Calculated properties

UIr2Ge2 [P4/nmm], no spin / r²SCAN / volume: 17.4 Å³ per atom
As7Hg8MnP8 [Cm] / r²SCAN+rVV10 / volume: 23.3 Å³ per atom
Ta9Nb18CoB36 [Imm2], no spin / r²SCAN / volume: 10.5 Å³ per atom
Pt18Sn12Sb24Cl [P1], no spin / r²SCAN / volume: 23.7 Å³ per atom
Cu3La3Ni2 [Cmcm] / r²SCAN / volume: 20.9 Å³ per atom
BaI2O6 [C2/c] / HSE06 / volume: 19.1 Å³ per atom
ordered Ta0.5Nb1.5Se [P4mm] / r²SCAN / volume: 19.5 Å³ per atom
AsO5V [P21/c] / r²SCAN / volume: 12.2 Å³ per atom; vs experiment: volume = 11.92 Å³/atom (298 K, diffraction)
NaBC4N4 [Fd-3m] / HSE06 / volume: 20.7 Å³ per atom
Be2F8K2Pb [R-3m] / r²SCAN / volume: 13.3 Å³ per atom; vs experiment: volume = 13.55 Å³/atom (diffraction)
CaNiO6Te [P312] / r²SCAN+U / volume: 12.2 Å³ per atom
GeRh5Ta2 [Pbam] / revTPSS / volume: 14.4 Å³ per atom
In2S2Te [Cc] / r²SCAN+rVV10 / volume: 29.3 Å³ per atom
BiSb2Te3 [P-3m1] / r²SCAN+rVV10 / volume: 33.3 Å³ per atom
Sc2CS [R-3m] / r²SCAN / volume: 15.2 Å³ per atom
B-type O3Y2 / r²SCAN / volume: 13.8 Å³ per atom; vs experiment: O3Y2 (Ia-3): volume = 14.89 Å³/atom (diffraction)
NaLaTiO4 [P4/nmm], no spin / r²SCAN / volume: 13.2 Å³ per atom
N6Nb5 [P63/mcm] / r²SCAN / volume: 11.1 Å³ per atom; vs experiment: volume = 11.02 Å³/atom (diffraction)
BTa54 [P4/mmm], spin-restricted / r²SCAN / volume: 17.9 Å³ per atom
Nb16F [P4/mmm], no spin / r²SCAN / volume: 17.6 Å³ per atom
HfGeO4 [I41/a] / r²SCAN+rVV10 / volume: 10.2 Å³ per atom; vs experiment: volume = 10.34 Å³/atom (diffraction)
NiP2Zr [P4/nmm] / r²SCAN / volume: 14.5 Å³ per atom
NP3Sr6 [R-3] / r²SCAN / volume: 31.7 Å³ per atom
Te2Tl2Zn [Ibam] / r²SCAN+rVV10 / volume: 32.9 Å³ per atom